DFT results

crystal	symmetry	system	method	remark	result	expt.
RhCoNi2Cu2	Cm	-	GGA-PBEsol	-	density of states N(E) averaged over approximately E_F ± 0.2 eV 1.096 states/eV per atom; spin polarization near E_F -47.02 %; largest atomic spin magnetic moment 1.697 μB	-
TiAuIn2	P4/mmm	-	GGA-PBEsol	-	density of states N(E) averaged over approximately E_F ± 0.2 eV 0.534 states/eV per atom; average Fermi velocity 4.397 10⁵ m/s	-
AlNiO3	R3c	-	GGA-PBEsol	-	density of states N(E) averaged over approximately E_F ± 0.2 eV 0.244 states/eV per atom; Voigt–Reuss–Hill shear modulus 113.0 GPa; Young's modulus E in the Hill approximation 292.8 GPa; c11 393.5 GPa; c12 171.2 GPa; c13 157.8 GPa	-
LaPt3B	P4mm	-	WC	-	density of states N(E) averaged over approximately E_F ± 0.2 eV 0.135 states/eV per atom	-
BaAgSn6	P4/mmm	-	LDA	-	density of states N(E) averaged over approximately E_F ± 0.2 eV 0.433 states/eV per atom	-
hexagonal Ge2Sb2Te5	P-3m1	-	MS2	doubtful: the k-mesh, or the interpolation on it, may be too coarse	density of states N(E) averaged over approximately E_F ± 0.2 eV 0.105 states/eV per atom	-
TiNb4N5	C2/m	at 3 GPa	GGA-PBEsol	-	density of states N(E) averaged over approximately E_F ± 0.2 eV 0.409 states/eV per atom	-
PdAuBi2	P-3m1	at 2 GPa	GGA-PBEsol	-	density of states N(E) averaged over approximately E_F ± 0.2 eV 0.433 states/eV per atom; average Fermi velocity 7.436 10⁵ m/s; Voigt–Reuss–Hill shear modulus 25.11 GPa; Young's modulus E in the Hill approximation 69.81 GPa; c11 131.8 GPa; c12 101.5 GPa	-
Br	Immm	-	r²SCAN+rVV10	-	density of states N(E) averaged over approximately E_F ± 0.2 eV 0.526 states/eV per atom; average Fermi velocity 8.683 10⁵ m/s; E − E(Cmce) 121.4 meV atom⁻¹	-
MnCu4S5	I-4	ε_biax = -2% in the (001) plane	r²SCAN	-	density of states N(E) averaged over approximately E_F ± 0.2 eV 0.514 states/eV per atom; spin polarization near E_F 30.63 %; largest atomic spin magnetic moment 2.488 μB	-
In2SnC	P63/mmc	-	BEEF-vdW	-	density of states N(E) averaged over approximately E_F ± 0.2 eV 0.342 states/eV per atom	-
Pt2NiSn	P4/mmm	-	optB86b-vdW	-	density of states N(E) averaged over approximately E_F ± 0.2 eV 0.408 states/eV per atom; average Fermi velocity 2.283 10⁵ m/s	-
Mg3LiAg2	P4/mmm	-	r²SCAN+D3(BJ)	-	density of states N(E) averaged over approximately E_F ± 0.2 eV 0.301 states/eV per atom	-
CdZnTe2	Amm2	-	HSE	-	density of states N(E) averaged over approximately E_F ± 0.2 eV 0.167 states/eV per atom; average Fermi velocity 5.521 10⁵ m/s	-
Mg4Co2NiZn	R-3m	-	GGA-PBEsol	-	density of states N(E) averaged over approximately E_F ± 0.2 eV 0.616 states/eV per atom; spin polarization near E_F -1.04 %; Voigt–Reuss–Hill shear modulus 25.85 GPa; Young's modulus E in the Hill approximation 70.85 GPa; c11 171.1 GPa; c12 65.89 GPa	-
TaCo2	I4/mmm	-	vdW-DF-cx	-	density of states N(E) averaged over approximately E_F ± 0.2 eV 1.773 states/eV per atom; average Fermi velocity 1.541 10⁵ m/s; spin polarization near E_F -62.58 %; largest atomic spin magnetic moment 1.033 μB	-
FeAgO4	I-4	ε_biax = +0.8% in the (100) plane	r²SCAN	-	density of states N(E) averaged over approximately E_F ± 0.2 eV 0.356 states/eV per atom; spin polarization near E_F 63.15 %; largest atomic spin magnetic moment 1.102 μB	-
Ti3VN4	Cmmm	ε_biax = -2.25% in the (001) plane	GGA-PBEsol	-	density of states N(E) averaged over approximately E_F ± 0.2 eV 0.447 states/eV per atom; ΔE vs. the undeformed cell 19.40 meV atom⁻¹; mean in-plane stress σ_∥ (positive = tensile) -15.71 GPa	-
Cs4RbKAs2	P-6m2	on the lattice of Cs4RbKSb2	vdW-DF3-opt2	-	density of states N(E) averaged over approximately E_F ± 0.2 eV 0.821 states/eV per atom	-
VNi7	Fm-3m	+3% biaxial strain in the (001) plane	r²SCAN	doubtful	density of states N(E) averaged over approximately E_F ± 0.2 eV 0.939 states/eV per atom; spin polarization near E_F -74.71 %; largest atomic spin magnetic moment 0.994 μB	-
Ti2CoAu	P4/mmm	-	HSE	-	density of states N(E) averaged over approximately E_F ± 0.2 eV 0.450 states/eV per atom; spin polarization near E_F 13.15 %; largest atomic spin magnetic moment 1.787 μB	-
Ni6AlSe2	I4mm	-	GGA-PBEsol	doubtful: the average over energy may be far from the value at the Fermi level itself, and can even change the other way	density of states N(E) averaged over approximately E_F ± 0.2 eV 0.651 states/eV per atom	-
Fe3N	P-6m2	-	HLE17	-	density of states N(E) averaged over approximately E_F ± 0.2 eV 0.992 states/eV per atom; average Fermi velocity 1.846 10⁵ m/s; spin polarization near E_F -77.33 %; largest atomic spin magnetic moment 2.789 μB	Fe3N (P6322): ordered moment = 2.2 μB (powder, for Fe, 4.2 K, time-of-flight neutron diffraction)
WPt3	P63/mmc	-	WC	-	density of states N(E) averaged over approximately E_F ± 0.2 eV 0.596 states/eV per atom	-